Computed values

TiAuAl₂ (P4/mmm) was studied in PET-OMat-S (machine-learned potential), where its elastic constant C44 equals 70.26 GPa and its Poisson's ratio (Hill average) equals 0.280.
Within HSE12, ordered In₀.₂Al₀.₈P₀.₂Sb₀.₈ (I-4) is found to have a calculated band gap of 1.97 eV.
Within PBEsol, NaMg₂AlS₄ (I-42m) is found to have an electron effective mass of 0.27 electron masses.
Within GAM, a neutral missing Pd atom (site 5 of 7) in Pd₁₃In₃ (Amm2) (periodic cell with 32 atoms) is found to have a density of states within about 0.4 eV of the Fermi level of 0.760 states/eV per atom.
A Sb atom occupying a Zn lattice site in melilite-type Sr₂ZnSi₂O₇ (1/4 substitution) was studied in r2SCAN+D3(BJ)-ATM, where its substitution energy equals 4.54 eV.
The (110) surface of Nb5Cu (P4/mmm) (7.0 Å film) was studied in HSE06, where its work function equals 4.60 eV.
a CaCo₄In₆(001) slab (I-42m) (d_slab = 9.5 Å) was studied in HSE06, where its magnetic moment equals 0.56 μB per atom.
a Ti₅Mo₃(110) slab (P4/mmm) (d_slab = 9.0 Å) was studied in HSE06, where its work function equals 4.60 eV.
The (100) surface of Hf2Ni2Au (P4/mbm) (10.4 Å film) was studied in LDA (remark: doubtful: it includes the strain energy of another functional's geometry), where its surface energy equals 2.37 J/m².
a BaPtZn(11-20) slab (P6₃/mmc) (d_slab = 6.6 Å) was studied in optB88-vdW, where its work function equals 2.19 eV.
Within HSE06, a Si atom occupying an Al lattice site in Ti₂MnPt₂CuAl₂ (P-4m2) (1/8 substitution) is found to have a density of states within about 0.4 eV of the Fermi level of 0.171 states/eV per atom.
A slab cut parallel to the (110) plane of MgIrZn (≈9 Å thick, Mg → Al substitution at the outermost Mg sites) was studied in HISS+SOC, where its density of states within about 0.2 eV of the Fermi level equals 0.338 states/eV per atom.
Within r2SCAN, an ordered In₀.₈Ga₀.₂As₀.₂Sb₀.₈(100) slab (I-4m2) (d_slab = 6.7 Å) is found to have a calculated smallest direct gap of 0.482 eV.
A neutral missing K atom (site 1 of 2) in K₃ZrNb₂O₉ (P-3m1) (periodic cell with 30 atoms) was studied in HSE06, where its density of states within about 0.4 eV of the Fermi level equals 0.393 states/eV per atom.
a MnCo₈(001) slab (I4/mmm) (d_slab = 3.5 Å) was studied in r2SCAN, where its spin polarisation near the Fermi level equals -54.08 % and its largest spin moment on one atom equals 4.050 μB.
ZrS2 (Cmc21) was studied in optPBE-vdW, where its calculated band gap equals 1.01 eV. Experimentally, ZrS2 (1T, P-3m1) has a band gap of 1.7 eV.